MgZn₂O₃ (P3m1), P3m1 order with 17% unlike pairs by HSE06@PBE => calculated band gap 3.00 eV [experiment: MgZn2O3 (alloy, P63mc): band gap 3.99 eV (film, optical transmission)]
FeCo2Ni (P4/mmm) by GGA-PBEsol => volume 10.6 Å³/atom
VWN₂Se₂ (P4/mmm), -1.5% biaxial strain in the (001) plane by PBE+D3(BJ) => magnetic moment 0.14 μB/atom
SnSi₅ (C2/m) by r2SCAN+rVV10 => calculated band gap 0.26 eV